Computed values

Ti₂Mo₅Co (Pmmm, No. 47); HSE06; density of states within about 0.2 eV of the Fermi level 0.563 states/eV per atom; spin polarisation near the Fermi level 20.03 %; largest spin moment on one atom 1.832 μB
Ca₂MnMoO₆ (I4/m, No. 87); PBEsol (remark: doubtful); formation energy -2.48 eV per atom
TaW2Al (Fm-3m); PBEsol; formation energy 0.14 eV per atom
Mg₂Pb₅S₅Se₂ (Cm, No. 8); PBEsol; volume 24.1 Å³ per atom
C₇H₄I₂O (P2₁, No. 4); r2SCAN+D3(BJ); hole mass (harmonic mean over directions) 1.117 m_e
Li2TlAsS4 (I-42m); LDA; lowest optical phonon at the zone centre (negative if imaginary) 50.06 cm⁻¹; onset of strong absorption (10 per μm) 2.409 eV; reflectance at 589 nm 27.33 %; refractive index at 589 nm 3.157; extinction coefficient at 589 nm 0.311; refractive index at 193 nm 1.641
C₆H₁₆O₄P₂ (P1̄, No. 2); HSE06+BSE; binding energy of the lowest direct exciton 1.070 eV; energy of the lowest bright exciton 4.280 eV; refractive index at 589 nm with excitons 1.820
SrCa₃Zn₂N₂As₂ (Pm, No. 6); PET-OMat-S (machine-learned potential); shear modulus (Hill average) 33.91 GPa; Young's modulus (Hill average) 84.72 GPa; Poisson's ratio (Hill average) 0.249; longitudinal speed of sound in a polycrystal 4.972 km/s; transverse speed of sound in a polycrystal 2.874 km/s; elastic Debye temperature 344.9 K
antiperovskite Yb₃AlC (Pm3̄m, No. 221); PBEsol (remark: without LO-TO splitting); highest zone-center phonon frequency 324 cm⁻¹
BiGa2FeO6 (R3), on the lattice of BiIn2FeO6; TASK; net magnetic moment 0.50 μB per atom
C₁₀H₂Cl₂O₂S₂ (C2/c, No. 15); r2SCAN+D3(BJ); mean distance from the Cl site to its first shell of neighbours 1.704 Å
ZrSe₃ (zirconium triselenide) (P2₁/m, No. 11), (001) biaxial strain, ε = +3%; LDA; volume 23.2 Å³ per atom [lab value: unstrained ZrSe3 (P21/m): volume 23.74 Å³/atom (diffraction)]
Cd₄MgS₅ (I4̄m2, No. 119); HSE06; calculated smallest direct gap 2.530 eV
fcc argon, pressurized to 3 GPa; vdW-DF-cx; volume 28.2 Å³ per atom
HfAl₂F₈ (C2/m, No. 12), (010) biaxial strain, ε = +1%; GW (G0W0 from HSE06); calculated smallest direct gap 6.718 eV
Cu3Bi (R-3m); OFR2 (remark: doubtful: it includes the strain energy of another functional's geometry); formation energy 0.16 eV per atom